r2SCAN meta-GGA run on double perovskite Ba2NiMoO6 finished: shear modulus = 76 GPa, Young's modulus = 194 GPa
the study of adsorption in HSE06 (starting from r2SCAN's structures) run on Sc16Hf15WN32 (space group R-3m), (10-11) surface (remark: on one of two sides that nearly tie) finished: adsorption energy of H by HSE06 = -0.48 eV
r2SCAN meta-GGA run on Sr3Hf2O7 (space group Cmc21), (100) surface finished: ionization potential = 4.3 eV
r2SCAN meta-GGA run on TlCrGeSeS3 (space group P21/m) finished: density = 5.09 g/cm³, energy above competing phases = 55 meV/atom, cohesive energy = 3.59 eV/atom
r2SCAN meta-GGA run on Ba10CuB5N12 (space group C2/m), neutral vacant Ba site (remark: unsure) finished: change of the net moment by a vacancy = 0.00 μB
r2SCAN meta-GGA run on Mo3Al2C (space group P4132), (321) surface finished: surface energy = 2.4 J/m²
r2SCAN+U+rVV10 run on Na2Fe3O6 (space group P-1), (001) surface finished: surface energy = 0.8 J/m²
r2SCAN+U run on LiCoP2O7 (space group P21/c) finished: volume = 11 Å³ per atom
r2SCAN meta-GGA run on Pd4Au3In (space group P4/mmm) finished: energy of formation = -0.3 eV per atom
r2SCAN meta-GGA run on LuTa3ReOs3 (space group R-3m) finished: density = 18.63 g/cm³, energy above competing phases = 86 meV/atom, cohesive energy = 7.89 eV/atom, states at Fermi level = 0.36 per eV per atom
r2SCAN meta-GGA run on CaAlCrO4 (space group P21/m), (101) surface finished: surface energy = 1.3 J/m²
r2SCAN meta-GGA run on Zr3Pt2CuIn2Sb (space group Cm), (10-1) surface (remark: may be polar) finished: surface energy = 1.8 J/m²
RPBE run on Ta7WSi16 (space group I4/mmm), (101) surface finished: adsorption energy of H by RPBE = -0.38 eV, adsorption energy of N by RPBE = -1.22 eV, adsorption energy of H less that of N by RPBE = 0.84 eV
r2SCAN+D4 run on LiSbS2 (space group R-3) finished: shear modulus = 18 GPa, Young's modulus = 44 GPa
r2SCAN meta-GGA run on SnGe3 (space group P-4m2), (210) surface finished: surface energy = 1.0 J/m²
r2SCAN meta-GGA run on LiCu3ZnSi2S7 (space group Cc) finished: energy of formation = -0.7 eV per atom
r2SCAN's bands with HSE06's correction to the gap (with spin-orbit coupling) run on Bi2OS2 (space group P4/nmm), temperature: 300, carriers: electrons, doping: 19 finished: calculated band gap with spin-orbit coupling = 0.68 eV [measured: optical gap 0.99 eV (from a Tauc plot that assumes a direct transition, at an unstated temperature, by diffuse reflectance, on a powder)]
r2SCAN meta-GGA run on KTaN2 (space group I-42d), interstitial He finished: binding energy of one added He atom = -0.63 eV, volume that one added He atom takes up = 4.2 Å³, change of the cell's net moment with one He atom added = 0.00 μB
vdW-DF3-opt2 run on KCu2Sb (space group C2/m) finished: density = 4.51 g/cm³, states at Fermi level = 0.352 per eV per atom
r2SCAN+U run on Ba2CoO4 (space group P21/c), (001) surface, on: anion finished: adsorption energy of H on an anion = -1.57 eV
r2SCAN meta-GGA run on Co3RuPd2 (space group P4mm) finished: bulk modulus = 198 GPa
r2SCAN+rVV10 run on La6XeO12 (space group R-3) finished: density = 6.17 g/cm³, energy above competing phases = 209 meV/atom, cohesive energy = 5.95 eV/atom
r2SCAN meta-GGA run on La2HfN3 (space group C2/m) finished: net moment = 0.0 μB per atom
r2SCAN meta-GGA run on magnesium aluminium oxide (space group I41/amd), (001) surface finished: surface energy = 1.6 J/m² [measured: MgAl2O4 (spinel, Fd-3m): mean surface energy 1.8 J/m² (surface enthalpy, average over faces, derived indirectly, oxide melt solution calorimetry)]